- InSnO₃ [P3̄1m, no. 162]: PBEsol cell volume per atom 17 Å^3/atom
- Ir₃AgCu₂ [P3m1, no. 156], under biaxial strain of +0.5% in the (101̄0) plane: r²SCAN lattice constant c 13.31 Å, ρ 15.97 g/cm^3, avg. NN distance rNN 2.615 Å, shortest Cu–neighbor distance in the first coordination shell 2.515 Å, d_max from Cu to its first coordination shell 2.718 Å, relative change in the (101̄0) interplanar spacing -0.368 %
- HfCuSiAs [P4/nmm, no. 129], applied [001]–[100] shear of +1.5%: r²SCAN avg. NN distance rNN 2.566 Å, shortest Cu–neighbor distance in the first coordination shell 2.488 Å, d_max from Cu to its first coordination shell 2.575 Å
- Si₃As₄ [P4̄3m, no. 215], uniaxial ε_[111] = -4.5%, ε⊥ = 0: PBEsol elastic strain energy 19.61 meV/atom, uniaxial stress (tension positive) -6.812 GPa
- monoclinic HfO2 [P21/c], -0.75% biaxial strain in the (001) plane: LDA average electron effective mass 1.22 m_e
- Sn₃SiO [Cmcm, no. 63]: LDA calculated band gap 0.0 eV
- MnRhNiZn [Pmmm, no. 47]: PBEsol+DMFT max. long-lived d moment (PM state) 3.664 μ_B, max. instantaneous d moment 3.799 μ_B
- K2TaNbO6 [Cm], +2% uniaxial strain along [001]: r²SCAN d_max from O to its first coordination shell 2.211 Å
- MnFe2PtPd2 [P4mm]: r²SCAN density of states within about 0.4 eV of the Fermi energy 0.632 states/eV per atom, largest on-site spin moment 4.161 μ_B
- Ti₅Cu₃Ga₂ [P3m1, no. 156]: r²SCAN density of states within about 0.2 eV of the Fermi energy 0.604 states/eV per atom, electron spin polarization in an energy window around EF 2.82 %, largest on-site spin moment 0.513 μ_B
- Ag₂UF₆ [P6̄2m, no. 189]: PBEsol+U (remark: without LO-TO splitting) maximum zone-center phonon frequency (no LO-TO splitting) 458 cm⁻¹
- Ta₂TiSi₂C₅ [P3m1, no. 156], under an applied pressure of 5 GPa: r²SCAN cell volume per atom 12 Å^3/atom
- W2Mo2CrC5 [Cm]: mBEEF (remark: doubtful: it includes the strain energy of another functional's geometry) energy difference ΔE with respect to the Amm2 arrangement having 25% dissimilar-atom pairs -5.796 meV/atom
- RbTmO₂ [R3̄m, no. 166]: OFR2 density of states within about 0.2 eV of the Fermi energy 1.696 states/eV per atom, average band velocity magnitude at EF 0.327 10⁵ m/s, electron spin polarization in an energy window around EF -100 %, largest on-site spin moment 1.801 μ_B
- HfTaAl [P6₃/mmc, no. 194]: rSCAN density of states within about 0.2 eV of the Fermi energy 0.362 states/eV per atom
- Sc3RuIr2Al3 [P-62m]: BLYP (remark: doubtful) density of states within about 0.2 eV of the Fermi energy 0.795 states/eV per atom
- IrCuN₄ [Cmmm, no. 65]: r²SCAN density of states within about 0.2 eV of the Fermi energy 0.633 states/eV per atom
- NaLiZnS2 [P3m1]: r²SCAN VRH shear modulus G 27.45 GPa, isotropic Young's modulus in the Voigt–Reuss–Hill (VRH) scheme 68.32 GPa, isotropic Poisson ratio (VRH) 0.244, polycrystalline longitudinal sound velocity 5.279 km/s, aggregate shear-wave velocity VS 3.071 km/s, elastic Debye temperature θD 385.7 K
- FePt₂Ni [I4/mmm, no. 139]: PBEsol E_form -0.2 eV per atom
- MoRu2Al6 [Fmmm], -1% biaxial strain in the (001) plane: PBEsol cell volume per atom 14 Å^3/atom
- NpBr₃ [P6₃/m, no. 176], under biaxial strain of +2.4% in the (0001) plane: r²SCAN largest on-site spin moment 3.975 μ_B, elastic strain energy 2.761 meV/atom, average in-plane normal stress (+ tensile, − compressive) 0.631 GPa
- AlGaTe2 [P4/nmm], -1.5% biaxial strain in the (001) plane: PBEsol (remark: doubtful: the k-mesh, or the interpolation on it, may be too coarse) density of states within about 0.2 eV of the Fermi energy 0.434 states/eV per atom
- SrPbHf₂O₆ [Imm2, no. 44]: HSE06 cell volume per atom 14 Å^3/atom
- Ti₂PdNiSi₄ [Pm, no. 6], keeping the Hf₂PdNiSi₄ lattice: optB88-vdW calculated band gap 0.0 eV
- Pd₇Ge [Fm3̄m, no. 225], biaxially strained by +2.4% in the (001) plane, cell otherwise fixed: optPBE-vdW calculated band gap 0.0 eV
- LaTiNO₂ [I2₁2₁2₁, no. 24], biaxially strained by +3% in the (001) plane, cell otherwise fixed: r²SCAN (remark: doubtful) hole eff. mass (directional harmonic avg.) 1.004 m_e
- SiO2 [P21/c]: PBEsol frequency of the lowest Γ-point optical mode (negative values denote imaginary frequencies) 15.19 cm⁻¹, average high-frequency dielectric constant 2.128, direction-averaged n(0) 1.459 [expt.: SiO2 (phase not stated): electronic permittivity = 2.37; SiO2 (quartz, P3121): refractive index = 1.544 (at 589 nm, birefringent)]
- Fr₃YLu₂S₆ [C2/m, no. 12], under an applied pressure of 2 GPa: HSE06 unit cell dimension a 6.930 Å, cell length b 12.00 Å, lattice constant c 8.381 Å, ρ 6.443 g/cm^3, avg. NN distance rNN 2.899 Å, shortest Y–neighbor distance in the first coordination shell 2.746 Å
- Cd₃AsCl₃ [Pm, no. 6]: PBEsol average electron effective mass 0.17 m_e
- CrSi [P213]: PET-OMAD-S (machine-learned potential) cell volume per atom 12 Å^3/atom [expt.: volume = 12.33 Å³/atom (diffraction)]
- Al₅Ga₃P₄As₄ [P1, no. 1], uniaxial ε_[100] = -4.5%, ε⊥ = 0: r²SCAN density of states within about 0.4 eV of the Fermi energy 0.208 states/eV per atom, elastic strain energy 17.36 meV/atom, uniaxial stress (tension positive) -7.664 GPa
- Cd3PrBi2 [P-3m1]: PBEsol+SOC net magnetic moment μ 0.4 μB/atom